Calculations on trigonal In2CF2 (space group P-3m1) with rVV10 yield a lowest ω_opt(Γ) (< 0 if imaginary) of 100.4 cm⁻¹.
With GFN1-xTB (tight binding), we obtain for β-trisilicon tetranitride (+1.12% [0001]/[11-20] shear strain) a lowest ω_opt(Γ) (< 0 if imaginary) of 146.1 cm⁻¹.
With DFT (LDA), we obtain for CaCdSi (space group P63/mmc) a lowest ω_opt(Γ) (< 0 if imaginary) of -122.0 cm⁻¹.
Calculations on B2 LiPd ((111) plane strained biaxially by +2%) with DFT-r2SCAN yield a lowest ω_opt(Γ) (< 0 if imaginary) of 348.6 cm⁻¹.
Calculations on orthorhombic In4SbAs5 (space group Imm2) with SevenNet-l3i5 (machine-learned potential) yield a lowest ω_opt(Γ) (< 0 if imaginary) of -27.45 cm⁻¹.
With HISS+SOC, we obtain for CdZn3Se3Te (space group Pmm2) a lowest ω_opt(Γ) (< 0 if imaginary) of 49.61 cm⁻¹.
With DFT-r2SCAN, we obtain for tetragonal Pt4Si (space group I4/m) a lowest ω_opt(Γ) (< 0 if imaginary) of -171.0 cm⁻¹.
Calculations on monoclinic Mg4NbBiN6 (space group Cm) with PET-OMat-S+D3(BJ) (machine-learned potential) yield a lowest ω_opt(Γ) (< 0 if imaginary) of 117.9 cm⁻¹.
Experimentally, Mg2GeO4 (Fd-3m) has a refractive index of 1.769 (powder, at 589 nm, grain immersion in white light). Calculations on cubic magnesium orthogermanate (Mg2GeO4) (space group Fd-3m) with DFT-PBEsol yield a lowest ω_opt(Γ) (< 0 if imaginary) of 202.2 cm⁻¹, an average ε_∞ of 3.443, a directionally averaged long-wavelength refractive index of 1.855 and a birefringence (n_e − n_o) of 0.000.
With DFT-HSE06, we obtain for orthorhombic Ca2ScC3 (space group Immm) a lowest ω_opt(Γ) (< 0 if imaginary) of 126.4 cm⁻¹.
With DFT-r2SCAN, we obtain for rhombohedral LiGePSe (space group R3m) a lowest ω_opt(Γ) (< 0 if imaginary) of 62.17 cm⁻¹.
With optB88-vdW, we obtain for monoclinic Pb4SSe2Te (space group C2/m) a lowest ω_opt(Γ) (< 0 if imaginary) of -27.80 cm⁻¹.
With PET-OMat-S+D3(BJ) (machine-learned potential), we obtain for trigonal HgCd5S3Se3 (space group P3m1) a lowest ω_opt(Γ) (< 0 if imaginary) of 18.76 cm⁻¹.
With HISS, we obtain for C49 zirconium disilicide ((001) plane strained biaxially by -3%) a lowest ω_opt(Γ) (< 0 if imaginary) of 163.8 cm⁻¹.
With DFT-HSE06, we obtain for CuLuSe2 (space group P3m1) (on the lattice of CuGaSe2) a lowest ω_opt(Γ) (< 0 if imaginary) of 46.36 cm⁻¹.
Calculations on tetragonal La4Pd2Zn2BC (space group I4/mmm) (ε_[100] = -1.2%, uniaxial) with PET-MAD-S 1.6 (machine-learned potential) yield a lowest ω_opt(Γ) (< 0 if imaginary) of 26.10 cm⁻¹.
With DFT-HSE06, we obtain for orthorhombic Ta3WCo2 (space group Fmm2) a lowest ω_opt(Γ) (< 0 if imaginary) of 83.43 cm⁻¹.
With DFT-PBEsol, we obtain for WMnFeAl (space group F-43m) a lowest ω_opt(Γ) (< 0 if imaginary) of 186.7 cm⁻¹.
Calculations on rhombohedral YGaCO (space group R-3m) with MACE-MPA-0 (machine-learned potential) yield a lowest ω_opt(Γ) (< 0 if imaginary) of 73.51 cm⁻¹.
With DFT-PBEsol, we obtain for tetragonal TiCo3Ga4 (space group P4/mmm) (fixed MnCo3Ga4 cell) a lowest ω_opt(Γ) (< 0 if imaginary) of 101.5 cm⁻¹.
Calculations on CoNiGeSi3 (space group R3m) with DFT-HSE06 yield a lowest ω_opt(Γ) (< 0 if imaginary) of 101.1 cm⁻¹.
Calculations on trigonal dititanium nitride (Ti2N) (space group P-3m1) with AM05 yield a lowest ω_opt(Γ) (< 0 if imaginary) of 210.5 cm⁻¹.
With DFT-PBEsol, we obtain for trigonal Cu3Ir4Pb2 (space group P-3m1) a lowest ω_opt(Γ) (< 0 if imaginary) of 41.91 cm⁻¹.
With DFT-PBEsol, we obtain for orthorhombic Al4GaN5 (space group Immm) ((001) biaxial strain, ε_∥ = -3.6%, ε_⊥ = 0) a lowest ω_opt(Γ) (< 0 if imaginary) of 185.6 cm⁻¹, an average ε_∞ of 5.372 and a directionally averaged long-wavelength refractive index of 2.318.